Simulation summary

| formula | space group | system | method | remark | result | observed |
|---|---|---|---|---|---|---|
| Y2C electride | R-3m | - | rev-vdW-DF2 | - | enthalpy of formation -0.4 eV/atom | - |
| MgCr2O4 | Fd-3m | - | DFT (PBEsol) | - | theoretical smallest valence-to-conduction band separation at the same k-point 1.64 eV | MgCr2O4 (Fd-3m): band gap 3.47 eV (nanostructure, UV-vis absorbance) |
| ErCl3 | C2/m, #12 | - | AM05 | it relaxed far from the starting structure | lattice parameter a 6.850 Å; b-axis length 11.864 Å; lattice parameter c 9.977 Å; angle β between lattice vectors a and c 103.25 ° | - |
| MnGeP2 chalcopyrite | - | r2SCAN-optimized structure | r2SCAN with independent particles and HSE06's gap, where absorption reaches 1 per μm | by direct transitions alone, 0.53 eV above the indirect gap | theoretical E_g (optical) 2.36 eV | - |
| bismuthinite (Bi2S3) | Pnma | - | hybrid DFT (HSE06) | the highest polar mode's | ν_TO(Γ) 314 cm-1 | - |
| hcp Zn | - | - | LAK | - | incompressibility 77 GPa | bulk modulus 59.8 GPa (hcp) |
| langasite-type Sr3Ga3TaSi2O14 | - | - | hybrid DFT (HSE06) | - | enthalpy of formation -2.8 eV/atom | - |
| T′-phase Nd2CuO4 | - | - | DFT (LDA) | 4f moments left out | spin moment per Cu atom 0.00 μ_B | ordered moment 0.46 μB (for Cu, neutron scattering) |
| alpha-Fe2O3 | R-3c, #167 | - | r2SCAN0 | - | incompressibility 238 GPa | bulk modulus 202.7 GPa (hematite, polycrystal, 298 K, isothermal, ultrasonic interferometry) |
| Rb2In2(Te4O10)(TeO3)2 | P-1 | - | optB88-vdW | - | average volume per atom 17 A^3/atom | volume 17.27 Å³/atom (298 K, diffraction) |
| WB4 | P63/mmc, #194 | - | hybrid DFT (HSE06) | - | G_iso 237 GPa; polycrystalline elastic modulus E 569 GPa; aggregate Poisson's ratio 0.200; elastic modulus C11 600 GPa; elastic modulus C12 129 GPa; elastic modulus C13 102 GPa | - |
| Ba3Sr2Ti5O15 | C2/m, #12 | - | HSEsol | of the electrons alone, at long wavelengths | optical index n 2.31; birefringence Δn 0.00286 | Ba0.6Sr0.4TiO3 (alloy, Pm-3m): refractive index 2.2 (film, at 790 nm) |